{"compound": "ordered CdSe0.5Te0.5", "space_group": "P3m1", "method": "GW (G0W0@PBE)", "computed band gap [eV]": 0.76}
{"compound": "Heusler GaMnCo2", "space_group": "Fm-3m", "system": "uniaxial [110] strain of +3%", "method": "SevenNet-l3i5 (machine-learned potential)", "volume [Å³ per atom]": 11.8}
{"compound": "ilmenite-type ZnSiO3", "space_group": "R-3", "system": "+1.5% uniaxial strain along [1-100], other dimensions held", "method": "DFT (PBE)", "energy relative to the unstrained cell [meV/atom]": 2.549, "uniaxial stress, positive in tension [GPa]": 5.749}
{"compound": "ZnMg2O3", "space_group": "P-3m1", "system": "biaxial ε_∥ = +2.4%, (0001) plane", "method": "DFT (LDA)", "static dielectric constant": 15.0}
{"compound": "Ge2Ga2S5", "space_group": "P-3m1", "method": "rev-vdW-DF2", "formation energy [eV per atom]": -0.49}
{"compound": "Al3IrRu4NbTi", "space_group": "Amm2", "system": "biaxial ε_∥ = -1.5%, (100) plane", "method": "DFT (PBEsol)", "remark": "doubtful", "density of states within about 0.2 eV of the Fermi level [states/eV per atom]": 0.397}
{"compound": "Mg3MnO4", "space_group": "C2/m", "method": "LDA+U", "net magnetic moment [μB per atom]": 0.00}
{"compound": "GeSi2O6", "space_group": "C222", "system": "biaxial ε_∥ = +1.6%, (010) plane", "method": "PBE+D3(BJ)", "mean electron effective mass [electron masses]": 0.54}
{"compound": "Ta3W3C2N", "space_group": "P3", "method": "SevenNet-l3i5 (machine-learned potential)", "shear modulus (Hill average) [GPa]": 77.11, "Young's modulus (Hill average) [GPa]": 209.4, "elastic constant C11 [GPa]": 330.1, "elastic constant C12 [GPa]": 194.2, "elastic constant C13 [GPa]": 207.9, "elastic constant C33 [GPa]": 331.1}
{"compound": "CoAgCu", "space_group": "P3m1", "method": "RPBE", "remark": "not the ground state", "density of states within about 0.2 eV of the Fermi level [states/eV per atom]": 0.810, "mean Fermi velocity [10⁵ m/s]": 3.864, "spin polarisation near the Fermi level [%]": -64.17, "largest spin moment on one atom [μB]": 1.688}
{"compound": "AlB2P3", "space_group": "Cmcm", "method": "DFT (LDA)", "computed smallest direct gap [eV]": 0.703}
{"compound": "GaSbSeTe2", "space_group": "Imm2", "system": "+1.5% uniaxial deformation along [001], cell otherwise fixed", "method": "DFT (PBEsol)", "remark": "doubtful", "density of states within about 0.2 eV of the Fermi level [states/eV per atom]": 0.357}
{"compound": "CdCu3O4", "space_group": "Pm", "system": "+3.6% biaxial strain in the (001) plane", "method": "DFT (PBEsol)", "computed band gap [eV]": 0.00}
{"compound": "Zn2MgCdTe4", "space_group": "Pmm2", "system": "uniaxial [010] strain of +4.5%", "method": "DFT (PBE)", "computed band gap [eV]": 0.95}
{"compound": "HfSiC2", "space_group": "P3m1", "method": "DFT (PBEsol)", "mean electron effective mass [electron masses]": 0.75}
{"compound": "rock-salt lithium chloride", "system": "(001) in-plane biaxial strain of +2%, no out-of-plane cell relaxation", "method": "PET-MAD-S 1.6 (machine-learned potential)", "remark": "without LO-TO splitting", "highest zone-center phonon frequency [cm⁻¹]": 196, "observed": "LiCl (Fm-3m): highest zone-centre phonon 201 cm⁻¹ (film, far-infrared transmission)"}